How well do first-principles methods describe EuC10 (Im-3)?

### Volume
| source | value | notes |
|---|---|---|
| measured | 10.00 Å³/atom | diffraction |
| DFT (r2SCAN) | 9.86 Å³/atom | calculated |